{"compound": "hexagonal Zr3Mo4Mn6B", "space_group": "P63/mmc", "method": "DFT (PBE)", "volume per atom [Å3/atom]": 16}
{"compound": "WSSe", "space_group": "R3m", "system": "+1.5% biaxial strain in the (0001) plane", "method": "PBE+D3(BJ)", "volume per atom [Å3/atom]": 19}
{"compound": "monoclinic Ta3VO10", "space_group": "Pm", "system": "-1.5% isotropic strain within the (100) plane", "method": "DFT (PBEsol)", "volume per atom [Å3/atom]": 13}
{"compound": "2H-WSe2", "space_group": "P63/mmc", "experiment": "volume 20.15 Å³/atom (diffraction)", "method": "r²SCAN+rVV10", "volume per atom [Å3/atom]": 21}
{"compound": "MgF2", "space_group": "P63/mmc", "experiment": "MgF2 (P42/mnm): volume 10.73 Å³/atom (diffraction)", "method": "vdW-DF-cx", "volume per atom [Å3/atom]": 14}
{"compound": "orthorhombic AlB3N4", "space_group": "Pmm2", "system": "at a pressure of 3 GPa", "method": "DFT-LDA", "volume per atom [Å3/atom]": 9}
{"compound": "tetragonal CoNiSi4", "space_group": "P4/mmm", "method": "GFN1-xTB (tight binding)", "volume per atom [Å3/atom]": 14}
{"compound": "tetragonal Ba2ScNbO6", "space_group": "P4/mmm", "method": "DFT (PBEsol)", "volume per atom [Å3/atom]": 14}
{"compound": "TiNbAlC", "space_group": "P-3m1", "system": "+1.2% uniaxial strain along [1-100]", "method": "DFT (PBEsol)", "volume per atom [Å3/atom]": 14}
{"compound": "cubic ZrCoBi", "space_group": "F-43m", "system": "uniaxially strained by -1% along [001]", "method": "DFT (PBE)", "volume per atom [Å3/atom]": 20}
{"compound": "FeNiB", "space_group": "Fmmm", "system": "-1% biaxial strain in the (010) plane", "method": "DFT (PBE)", "volume per atom [Å3/atom]": 9}
{"compound": "trigonal Mg2CdPAs", "space_group": "P3m1", "method": "SevenNet-l3i5 (machine-learned potential)", "volume per atom [Å3/atom]": 21}
{"compound": "In2GaAlSb4", "space_group": "Pmm2", "system": "+3% uniaxial strain along [010]", "method": "PET-MAD-S 1.6 (machine-learned potential)", "volume per atom [Å3/atom]": 32}
{"compound": "tetragonal K6Mn2O5", "space_group": "P42/mnm", "method": "PBE+U", "volume per atom [Å3/atom]": 22}
{"compound": "monoclinic ScGa2AlO6", "space_group": "Cm", "system": "+1.5% isotropic strain within the (100) plane", "method": "DFT (PBE)", "volume per atom [Å3/atom]": 11}
{"compound": "orthorhombic ZrNiSi2", "space_group": "Pmn21", "system": "-0.5% isotropic strain within the (001) plane", "method": "DFT (PBEsol)", "volume per atom [Å3/atom]": 14}